First-principles data

Calculations on ordered MoSnS2.5Se1.5 (Cm) with rev-vdW-DF2 yield a formation energy per atom of -0.5 eV/atom.
With PBE, we obtain for ordered Pt2Ge0.5Si0.5 (C2/m) a formation energy per atom of -0.5 eV/atom.
Calculations on Zr2AlN3 (I4/mmm) with revPBE (remark: doubtful: it includes the strain energy of another functional's geometry) yield a formation energy per atom of -1.4 eV/atom.
With r2SCAN+rVV10, we obtain for an ultrathin sheet of SnHfO3 (R-3) (1 layer thick) (remark: doubtful: it includes the strain energy of another functional's geometry) a formation energy per atom of -2.8 eV/atom.
With LDA, we obtain for a sheet of BiSc3Se2Te2S2 (remark: doubtful: it includes the strain energy of another functional's geometry) a formation energy per atom of -1.3 eV/atom.
Calculations on ordered Si1.5Sn0.5C (Cm) with PBE yield a formation energy per atom of 0.5 eV/atom.
Calculations on ordered Si0.5Ge2.5N4 (Pm) with LDA (remark: doubtful: it includes the strain energy of another functional's geometry) yield a formation energy per atom of -0.5 eV/atom.
With rSCAN, we obtain for Hf3Ti2MoN6 (P-62m) (remark: doubtful: it includes the strain energy of another functional's geometry) a formation energy per atom of -1.6 eV/atom.
Calculations on zinc-blende indium antimonide with r2SCAN (remark: doubtful: it includes the strain energy of another functional's geometry) yield a formation energy per atom of -0.2 eV/atom. In experiments on it, the formation enthalpy is -30.5 kJ/mol, or -0.158 eV/atom.
Calculations on ordered InTe0.25Se0.25S0.5 (Cm) with PBE+D3(BJ) yield a formation energy per atom of -0.5 eV/atom.
Calculations on MnPSe3 (manganese phosphorus triselenide) (C2/m) with rVV10 (remark: not the ground state) yield a formation energy per atom of -0.2 eV/atom.
With PBE, we obtain for IrO2 (P42/mnm) (remark: doubtful: it includes the strain energy of another functional's geometry) a formation energy per atom of -0.8 eV/atom. Experiment gives IrO2 (P42/mnm) a formation enthalpy of -241.5 kJ/mol (298 K).
With PBEsol, we obtain for HfTiN (Cmmm) a formation energy per atom of -1.4 eV/atom.
Calculations on CsSnIBr2 (P4/mmm) with PET-OMat-S (machine-learned potential) yield a formation energy per atom of -1.3 eV/atom.
Calculations on CdHgPI (Pmm2) with SevenNet-0 (machine-learned potential) yield a formation energy per atom of -0.2 eV/atom.
With PBE, we obtain for Zr3Ge3N8 (C2) a formation energy per atom of -0.6 eV/atom.
Calculations on In2ScAlO6 (R3) with r2SCAN yield a formation energy per atom of -2.7 eV/atom.
With PBEsol, we obtain for Nb2VN3 (Pmn2_1) (remark: doubtful: it includes the strain energy of another functional's geometry) a formation energy per atom of -1.5 eV/atom.
With PET-OMat-S (machine-learned potential), we obtain for PtNiSiGe (P21) a formation energy per atom of -0.5 eV/atom.
Calculations on Pd2GeSi (P21/m) with PBEsol yield a formation energy per atom of -0.6 eV/atom.
Calculations on Pd2Si (palladium silicide) (P-62m) with MACE-MPA-0 (machine-learned potential) yield a formation energy per atom of -0.7 eV/atom. In experiments on it, the formation enthalpy is -240 kJ/mol (298 K).
With PBE+D3(BJ), we obtain for SbVN2Cl2 (R3m) a formation energy per atom of -0.4 eV/atom.
Calculations on B2NP (R3m) with LDA (remark: doubtful: it includes the strain energy of another functional's geometry) yield a formation energy per atom of -0.4 eV/atom.
With PBEsol, we obtain for InGaAlN3 (Cm) a formation energy per atom of -0.6 eV/atom.